First-principles data

[r2SCAN+rVV10] W₂Cr₃Fe (space group Amm2, No. 38), in the W₂Cr₃Mo lattice: net magnetization = 0.48 μB per atom
[rVV10] V2TiWS8 (space group Pmm2): net magnetization = 0.13 μB per atom
[PBEsol+SOC] ThCr2Si2-type SmIr₂Si₂: net magnetization = 1.12 μB per atom
[r²SCAN] L10 NiFe, (110) plane strained biaxially by +1.5%: net magnetization = 1.76 μB per atom [lab value: unstrained Fe0.5Ni0.5 (alloy, Fm-3m): saturation moment per atom 1.69 μB (experimental value quoted from Swartzendruber et al.)]